DFT results

* PbMgF6 [R-3]: DFT-r2SCAN volume 13.7 Å³ per atom [experimental value: volume = 13.88 Å³/atom (diffraction)]
* α-hafnium tungstate: DFT-r2SCAN shear modulus 34 GPa, Young's modulus 93 GPa